Calculated properties

At the r2SCAN with HSE06 band edges level, a missing Hf atom (VHf) in pyrochlore lanthanum hafnate (Fd-3m, cubic) shows a transition level (4+/+) above Ev of 1.25 eV and a transition level (4+/+) below Ec of 4.73 eV.

At the DFT-r2SCAN level, Pt3Cu2Au (P-3m1, trigonal) shows an electric field gradient Vzz at Au of 2.52 ×10²¹ V/m² and a η of the EFG at Au of 0.00.

According to r2SCAN with spin–orbit coupling, ScFeC2 (P4/nmm, tetragonal) has a magnetocrystalline anisotropy constant of 0.14 MJ/m³ and a magneto-crystalline anisotropy energy E_MCA of 0.035 meV per magnetic atom.

According to DFT-r2SCAN, RbBaFeH6 (F-43m, cubic) has an absolute value of the nuclear quadrupole coupling constant of barium of 12.9 MHz, a position of the highest-frequency peak in the barium NQR spectrum of 6.47 MHz, an electric field gradient Vzz at Fe of 12.2 ×10²¹ V/m², a η of the EFG at Fe of 0.00, an electric field gradient Vzz at H of 0.86 ×10²¹ V/m² and a η of the EFG at H of 0.03.

At the r2SCAN with spin–orbit coupling level, n-type carriers in Mg4CdS5 (P3m1, trigonal) shows a thermopower at 300 K for a doping level of 1e+18 cm⁻³ of -355 μV/K, a thermopower at 300 K for a doping level of 1e+19 cm⁻³ of -160 μV/K and a thermopower at 300 K for a doping level of 1e+20 cm⁻³ of -25 μV/K.

According to r2SCAN with hybrid band edges, the a-TiO2/1L-MoSe2 interface (remark: a learned potential made the glass; this method failed its lab check) has a conduction band offset of the insulator with respect to the semiconductor of 0.006 eV.

According to r2SCAN0, PtHg2 (P4/mmm, tetragonal) has a ΔHf of -0.2 eV per atom. In experiments on PtHg2 (P4/mmm), the formation enthalpy is -44.4 kJ/mol (quoted).

At the r2SCAN with spin–orbit coupling level, CaV(CO3)2 (R-3, rhombohedral) shows a magnetocrystalline anisotropy constant of -0.034 MJ/m³ and a magneto-crystalline anisotropy energy E_MCA of -0.024 meV per magnetic atom.

At the r2SCAN+rVV10 level, C6H6Cl2HgN2O (P-1, triclinic) shows an electric field gradient Vzz at Hg of 27.3 ×10²¹ V/m², a η of the EFG at Hg of 0.53, an absolute value of the nuclear quadrupole coupling constant of mercury of 256 MHz and a position of the highest-frequency peak in the mercury NQR spectrum of 134 MHz.

At the r2SCAN+rVV10 shifted to the HSE06 gap level, Au2Cl3 (Fdd2, orthorhombic) shows a direct-transition absorption coefficient α(589 nm) of 23 per μm.

According to DFT-r2SCAN, the 197Au Mössbauer resonance in NbCoAuZn (P4mm, tetragonal) has an electric quadrupole splitting at the gold nucleus of -1.20 mm/s, an electric field gradient Vzz at Au of -11.3 ×10²¹ V/m² and a η of the EFG at Au of 0.00.

At the r2SCAN+rVV10 level, BaYGa (Cmcm, orthorhombic) shows an electronic DOS g(EF) of 0.57 per eV per atom and a Sommerfeld constant without mass enhancement of 4.02 mJ/(mol K²).

According to r2SCAN with spin–orbit coupling, ScFe3Rh4 (P4/mmm, tetragonal) has a Rh orbital moment for magnetization along the c axis of 0.058 Bohr magnetons and a Rh orbital moment for magnetization along the a axis of 0.058 Bohr magnetons.

According to r2SCAN with spin–orbit coupling, n-type carriers in BaSrSn (Pnma, orthorhombic) (remark: The undoped crystal's own electrons and holes change the coefficient by 10 μV/K or more up to 10¹⁹ per cm³ at 600 K and up to 10²⁰ at 900 K, and the second set's often at heavier doping and lower temperature too. Those values hang on the gap, and on giving electrons and holes the same relaxation time. r2SCAN usually makes a gap too narrow. HSE06 gives these bands a gap of 0.33 eV) has a maximum S²σ/τ at 300 K for abs(S) ≥ 100 μV/K of 6.6 ×10¹⁰ W/(m K² s).

According to r2SCAN+U, EuH2 (P63/mmc) has a Curie temperature TC of 64 K, a mean-field critical temperature of 87 K, a Weiss temperature θW of 87 K and a magnon bandwidth W of 13 meV. Experimentally, EuH2 (PbCl2 type, Pnma) has a Curie temperature of 18 K. Experimentally, EuH2 (Pnma) has a Curie-Weiss temperature of 25 K (polycrystal, inverse susceptibility).

At the DFT-r2SCAN level, the 193Ir Mössbauer spectrum of SrIrO3 (Cmcm) shows an electric quadrupole splitting at the iridium nucleus of 0.93 mm/s, an electric field gradient Vzz at Ir of 5.62 ×10²¹ V/m² and a η of the EFG at Ir of 0.68.

At the r2SCAN shifted to the HSE06 gap level, V5Se2S6 (C2/m, monoclinic) shows a refractive index (589 nm, 8° from c) of 3.09, a refractive index (589 nm, nearly ⊥ bc plane) of 3.39 and an index of refraction for b-polarized light (589 nm) of 3.75.

According to r2SCAN with spin–orbit coupling, free holes in strontium disulfate (P-1, triclinic) (remark: The holes are so heavy that they may hop rather than move in bands, which the calculation assumes) has a (S²σ/τ)_max at T = 600 K of 3.3 ×10¹⁰ W/(m K² s) and a (S²σ/τ)_max at T = 900 K of 2.8 ×10¹⁰ W/(m K² s).

At the HSE06 with spin–orbit coupling level, holes in IrGa2 (Cmcm) shows a thermopower at 600 K for a doping level of 1e+21 cm⁻³ of 1 μV/K.

At the r2SCAN with spin–orbit coupling level, TaFeCoZn (F-43m, cubic) shows a Fe orbital moment for magnetization along the a axis of 0.036 Bohr magnetons.

According to DFT-r2SCAN, the 189Os Mössbauer resonance in Rb2K2OsO4 (C2/m, monoclinic) has an e²qQ for Os of 22.07 mm/s, an electric field gradient Vzz at Os of 31.0 ×10²¹ V/m² and a η of the EFG at Os of 0.05.

According to DFT-r2SCAN, Zr3Co2IrGa3 (P-62m, hexagonal) has an electric field gradient Vzz at Ir of 31.0 ×10²¹ V/m², a η of the EFG at Ir of 0.00, an absolute value of the nuclear quadrupole coupling constant of iridium of 612 MHz and a position of the highest-frequency peak in the iridium NQR spectrum of 306 MHz.

According to r2SCAN with spin–orbit coupling, NbV2Sn (P4/mmm, tetragonal) has a magnetocrystalline anisotropy constant of 0.10 MJ/m³ and a magneto-crystalline anisotropy energy E_MCA of 0.021 meV per magnetic atom.

According to r2SCAN+rVV10, BaAu2GeSe2S2 (C2) has an electric field gradient Vzz at Au of -42.5 ×10²¹ V/m² and a η of the EFG at Au of 0.06.

At the DFT-r2SCAN level, the 193Ir Mössbauer spectrum of CaIrCuSi2 (I-4m2) shows an electric quadrupole splitting at the iridium nucleus of -2.06 mm/s, an electric field gradient Vzz at Ir of -13.4 ×10²¹ V/m² and a η of the EFG at Ir of 0.00.

According to DFT-r2SCAN, the 189Os Mössbauer resonance in Sm3Os4Ge13 (Pm-3n, cubic) has an e²qQ for Os of 3.43 mm/s, an electric field gradient Vzz at Os of 4.81 ×10²¹ V/m² and a η of the EFG at Os of 0.00.

According to HSE06 with a spin-orbit shift, a bilayer with SnSb2Te4 on top of Bi2Te2S (remark: unreliable, as it has next to no gap) has a calculated energy gap of the bottom layer of 0.576 eV and a calculated energy gap of the top layer of 0.585 eV.

At the DFT-r2SCAN level, VNi6Ir (Amm2) shows an electric field gradient Vzz at Ir of -7.54 ×10²¹ V/m² and a η of the EFG at Ir of 0.66.

At the DFT-r2SCAN level, Cu2HgSiSe2S2 (Fmm2, orthorhombic) shows a square root of the a-axis mean-square displacement of S at 298 K of 0.099 Å, an rms displacement of S along the b axis at 298 K of 0.101 Å and a u_rms of S along c at 298 K of 0.104 Å.

According to DFT-r2SCAN, Ra2AmTaO6 (R-3) has a dNN(Ta–O) of 2.00 Å, a dNN(Am–O) of 2.33 Å and a dNN(Ra–O) of 3.00 Å.

According to DFT-r2SCAN, FeAuZn (P4/nmm, tetragonal) has an electric field gradient Vzz at Au of -2.71 ×10²¹ V/m², a η of the EFG at Au of 0.00, an absolute value of the nuclear quadrupole coupling constant of gold of 35.9 MHz and a position of the highest-frequency peak in the gold NQR spectrum of 17.9 MHz.

According to DFT-r2SCAN, Sr2SnO2S2 (C2/m, monoclinic) has an effective mass of the hole polaron of 4.7 m_0.